[r2SCAN] Sr2NiHfS5 (space group Cmc2_1, orthorhombic): average spin moment per Ni atom including induced moments = 1.82 μ_B
[r²SCAN+rVV10] KCeSiS4 (space group P2_1, monoclinic): average volume per atom = 25 Å3/atom; vs experiment: KCeSiS4 (P21/m): volume = 25.07 Å³/atom (diffraction)